Calculated properties

[r2SCAN meta-GGA] Al2In2N3Sb [P3m1], -3% biaxial strain in the (0001) plane: density of states within about 0.2 eV of the Fermi energy = 0.110 states/eV per atom
[GGA-PBEsol] Ni [Fm-3m], at 4.5 GPa: density of states within about 0.2 eV of the Fermi energy = 1.639 states/eV per atom, mean Fermi speed = 2.841 10⁵ m/s, spin polarization near E_F = -79.62 %, largest single-site spin moment (m_max) = 0.612 μB, enthalpy referenced to the hcp (A3) phase = -28.99 meV per atom; vs measured: Ni (Fm-3m) at ambient pressure: ordered moment 0.62 μB (for Ni, neutron scattering)